Simulation summary

When a neutral Ge_Si center (site 2 of 5) in ordered Ge0.5Si2.5N4 (Pm, No. 6) (simulation box of 28 atoms) is calculated with LDA, the calculated largest gap near EF is 3.990 eV and the calculated highest occupied to lowest unoccupied eigenvalue gap is 3.990 eV.
We ran HSE06@PBE on CdSbS2Br (C2/m, No. 12) and found that its calculated largest gap near EF is 2.320 eV and its calculated highest occupied to lowest unoccupied eigenvalue gap is 2.320 eV.
We ran HSEsol on a neutral V_Ge center in phenacite-type trigermanium tetranitride (simulation box of 28 atoms) and found that its calculated largest gap near EF is 1.218 eV, its calculated highest occupied to lowest unoccupied eigenvalue gap is 0.000 eV, its total magnetic moment per cell is 4 μ_B and its maximum spin magnetic moment on a single atom is 0.802 μ_B.
We ran PBEsol0 on Sn2TiS4Se2 (P3m1, No. 156) and found that its calculated largest gap near EF is 1.518 eV and its calculated highest occupied to lowest unoccupied eigenvalue gap is 1.518 eV.
When an In_Sn center in a sheet of SnSb2Te4 (1 in every 4 substituted) is calculated with RPBE, the calculated largest gap near EF is 0.346 eV and the calculated highest occupied to lowest unoccupied eigenvalue gap is 0.000 eV.
We ran HSE06@PBE on a neutral Sn_Hf center in SnHfO4 (Cmmm, No. 65) (simulation box of 24 atoms) and found that its calculated largest gap near EF is 4.002 eV and its calculated highest occupied to lowest unoccupied eigenvalue gap is 4.002 eV.
We ran PBE0 on GaAlO3 (R3) and found that its calculated largest gap near EF is 6.601 eV and its calculated highest occupied to lowest unoccupied eigenvalue gap is 6.601 eV. In experiments on GaAlO3 (alloy, R-3c), the band gap is 6.45 eV (film, XPS energy-loss onset).
We ran PBE on a neutral V_C center in ordered Sn0.75Si0.25C (P-43m, No. 215) (simulation box of 32 atoms) (remark: doubtful: the moment doesn't fit the electron count, so bands are partly filled on this k-mesh) and found that its calculated largest gap near EF is 0.954 eV and its calculated highest occupied to lowest unoccupied eigenvalue gap is 0.000 eV.
We ran r²SCAN0 on a Si_Al center in AlKGeO4 (P31c, No. 159) (Si doping level: 25%) and found that its calculated largest gap near EF is 2.839 eV, its calculated highest occupied to lowest unoccupied eigenvalue gap is 2.356 eV, its total magnetic moment per cell is 0.999 μ_B and its maximum spin magnetic moment on a single atom is 0.274 μ_B.
When a Sb_Ge center (next to 4 Ge) in ordered Si0.5Ge0.4Sn0.1 (Imm2, No. 44) (1 in every 20 substituted) is calculated with r2SCAN, the calculated largest gap near EF is 0.332 eV and the calculated highest occupied to lowest unoccupied eigenvalue gap is 0.000 eV.
When a neutral V_S center (site 1 of 4) in MoSTe (P3m1, No. 156) (simulation box of 36 atoms) is calculated with HSE06, the calculated largest gap near EF is 0.271 eV and the calculated highest occupied to lowest unoccupied eigenvalue gap is 0.271 eV.
When a neutral O vacancy (site 4 of 4) in HAl5O8 (P63mc) (28-atom cell) is calculated with PBE0, the calculated largest gap near EF is 5.859 eV and the calculated highest occupied to lowest unoccupied eigenvalue gap is 5.859 eV.
We ran PBEsol on GaIn2Sc2N5 (R3m, No. 160) and found that its calculated largest gap near EF is 0.951 eV and its calculated highest occupied to lowest unoccupied eigenvalue gap is 0.951 eV.
When a neutral Mn vacancy in NaMnO2 (P-1) (32-atom cell) is calculated with PBEsol, the calculated largest gap near EF is 0.464 eV and the calculated highest occupied to lowest unoccupied eigenvalue gap is 0.000 eV.
When an O_N center (site 1 of 4) in HfSi2N4 (Cc, No. 9) (O doping level: 12.5%) is calculated with WC, the calculated largest gap near EF is 1.394 eV and the calculated highest occupied to lowest unoccupied eigenvalue gap is 0.000 eV.
When a Hg_Ga center in gallium monophosphide (P3m1, No. 156) (1 in every 18 substituted) is calculated with PBE0, the calculated largest gap near EF is 1.665 eV, the calculated highest occupied to lowest unoccupied eigenvalue gap is 0.644 eV, the total magnetic moment per cell is 1 μ_B and the maximum spin magnetic moment on a single atom is 0.067 μ_B. As measured, undoped GaP (phase not stated) has a band gap of 2.26 eV (near room temperature).